Simulation summary

Compound & Symmetry & Case & Functional & Remark & Formation energy [eV/atom] & measured \\
\hline
rhombohedral cadmium dichloride & R-3m, No. 166 & 2D sheet, number of layers: 1 & LDA & - & -1.2 & - \\
orthorhombic zirconium tin oxide ZrSnO4 & Pmma, No. 51 & - & r2SCAN & - & -2.6 & - \\
monoclinic HfSnS2Se2 & Pm, No. 6 & - & r2SCAN & doubtful: it includes the strain energy of another functional's geometry & -1.0 & - \\
orthorhombic gallium aluminum antimonide Ga2AlSb3 & Imm2, No. 44 & - & PBEsol & - & -0.1 & - \\
orthorhombic vanadium ruthenium cobalt germanide V2RuCoGe2 & Pmn21, No. 31 & - & r2SCAN & - & -0.2 & - \\
Hg2ZnSeTe2 & I-4m2 & - & SevenNet-0+D3(BJ) (machine-learned potential) & - & -0.2 & - \\
orthorhombic intermetallic TiTaAl4 & Amm2, No. 38 & - & MACE-MPA-0 (machine-learned potential) & - & -0.3 & - \\
β-lithium orthophosphate & - & - & r2SCAN & - & -2.6 & formation enthalpy = -2096 kJ/mol (powder, 298.15 K, evaluated thermochemical data) \\